Computed values

With PET-MAD-S 1.6 (machine-learned potential), we obtain for NbSn2 (space group I4/mmm) a formation energy per atom of 0.00 eV atom⁻¹.
Calculations on PdCo3B2 (space group Fmm2) with PBEsol+DMFT yield a largest paramagnetic-state d-shell local moment at long times of 0.624 Bohr magnetons, a largest instantaneous d-shell magnetic moment of 1.536 Bohr magnetons and a quasiparticle mass renormalization of 1.893.
Calculations on Cd3Hg2Se2Te3 (space group Cm) ((001) in-plane biaxial strain of +0.8%) with PBEsol (remark: doubtful: it relaxed to a cell whose proportions differ from the given one's by over 8%) yield an E_strain of 0.863 meV per atom and a direction-averaged in-plane stress σip (positive for tension) of 0.613 GPa.
Calculations on intermetallic LiZrCoPb (space group P4_222) with HSE12 yield a calculated energy band gap of 0.00 eV.
With PBEsol, we obtain for intermetallic SrPdFeAl5 (space group Imm2) a vL (polycrystal) of 5.420 km s⁻¹, a S-wave velocity of the polycrystalline material of 3.058 km s⁻¹ and a Debye temperature from elastic wave velocities of 386.4 K.
Calculations on CsScZnF6 (cesium scandium zinc fluoride) (space group P312) with r2SCAN yield a formation energy per atom of -3.45 eV atom⁻¹.
With r2SCAN, we obtain for CsInS2 (space group R-3m) an atomic volume of 27.1 Å³/atom.
Calculations on Cs2NaZnF6 (cesium sodium zinc fluoride) (space group Fm-3m) ((111) in-plane biaxial strain of +0.5%) with PBEsol (remark: doubtful: the average over energy may be far from the value at the Fermi level itself, and can even change the other way) yield an electronic DOS in a window of about ±0.2 eV centered on the Fermi energy of 0.955 states/eV per atom.
Calculations on intermetallic CuPd4In (space group Cmmm) with r²SCAN+rVV10 yield an electronic DOS in a window of about ±0.2 eV centered on the Fermi energy of 0.362 states/eV per atom.
With r2SCAN, we obtain for stannite-type CZGSe (ε_biax = +2% in the (100) plane, all other strains zero) an E_strain of 7.617 meV per atom and a direction-averaged in-plane stress σip (positive for tension) of 2.677 GPa.
With mBEEF, we obtain for HfZr2Ti2O10 (hafnium zirconium titanium oxide) (space group R3m) (at a pressure of 10 GPa) a calculated energy band gap of 2.37 eV.
With r²SCAN+D3(BJ), we obtain for Mo3S3SeTe2 (space group Cm) an atomic volume of 20.9 Å³/atom.
With PET-OMAD-S+D3(BJ) (machine-learned potential), we obtain for InGa2Se3 (indium gallium selenide) (space group C2/m) a bulk elastic modulus of 34 GPa.
With r2SCAN, we obtain for InAlN2 (space group Pca21) a ρ of 5.564 g/cc, a mean nearest-neighbor separation of 1.953 Å, an a of 5.691 Å, a b-axis lattice constant of 6.758 Å, a lattice parameter c of 5.272 Å and an average distance from the In site to its 4 nearest neighbors of 2.163 Å.
Calculations on VFe2B4 (vanadium iron boride) (space group Immm) with SevenNet-0 (machine-learned potential) yield a formation energy per atom of -0.58 eV atom⁻¹.
With LDA, we obtain for intermetallic Mg6CuGa (space group Amm2) (shear strain of +2.25% between the [100] and [010] directions) (remark: doubtful: the k-mesh, or the interpolation on it, may be too coarse) an electronic DOS in a window of about ±0.2 eV centered on the Fermi energy of 0.287 states/eV per atom.
When unstrained RhSb2 (P21/c) is measured, the volume is 21.58 Å³/atom (diffraction). Calculations on arsenopyrite-type rhodium diantimonide (-2.4% strain applied along the [100] axis) with PBEsol yield an atomic volume of 21.4 Å³/atom.
Calculations on ilmenite-type zinc metagermanate (space group R-3) (shear strain of +1.5% between the [1-100] and [0001] directions) with HSE06 yield a calculated minimum direct energy gap of 4.599 eV, an E_strain of 0.265 meV per atom and a σ_shear of 0.458 GPa.
With SCAN+rVV10, we obtain for Al3N2P (space group Cmc2_1) (same cell size and shape as Ga3N2P) (remark: doubtful) a hole effective mass (harmonic mean over directions) of 2.224 m_0.
With SevenNet-0 (machine-learned potential), we obtain for RbAgC2 (space group P42/mmc) an atomic volume of 27.8 Å³/atom.
Calculations on ZrB12 (zirconium dodecaboride) (space group Fm-3m) ((111) in-plane biaxial strain of -1.2%) with HSE06 yield a softest optical mode frequency at q = 0 (negative if unstable) of 190.5 cm⁻¹.
With HSE06, we obtain for intermetallic TiRuRhAl (space group F-43m) a formation energy per atom of -1.26 eV atom⁻¹.
Calculations on Th3P4-type La3Te4 with vdW-DF2 yield an electronic DOS in a window of about ±0.4 eV centered on the Fermi energy of 0.863 states/eV per atom.
Calculations on TlCdCrBr6 (space group P312) with sX-LDA yield a calculated energy band gap of 1.83 eV.
Calculations on Hf2SnSiO8 (space group Cmm2) with HSE03 yield a calculated energy band gap of 4.47 eV.
With HISS, we obtain for C8H7NSe2 (space group P2_1) an average electron effective mass of 5.84 m_0.
With MACE-MPA-0 (machine-learned potential), we obtain for NiF3 (space group Pm-3m) an isotropic shear modulus μ (Hill approximation) of 34.30 GPa, an isotropic Young's modulus in the Voigt–Reuss–Hill (VRH) scheme of 83.66 GPa, a second-order elastic constant C11 of 135.5 GPa, a second-order elastic constant C12 of 6.85 GPa, a second-order elastic constant C44 of 21.88 GPa and a Poisson's ratio from the Hill-averaged bulk and shear moduli of 0.220.
With HISS, we obtain for hexagonal SrNiO3 (space group P63/mmc) (+3% uniaxial strain along [1-100]) a calculated minimum direct energy gap of 3.862 eV.
With PBEsol+SOC, we obtain for MnCo3Al2 (space group P-3m1) a net magnetic moment μ of 0.68 μB/atom.
Calculations on TaAs2 (tantalum diarsenide) (space group C2/m) (+3% strain applied along the [010] axis) with SOGGA yield an atomic volume of 17.8 Å³/atom.
Calculations on L10 FeAu with PBEsol yield a bulk elastic modulus of 175 GPa.
Calculations on RuRh3Al4 (space group P4/mmm) with HSE06 yield a bulk elastic modulus of 222 GPa.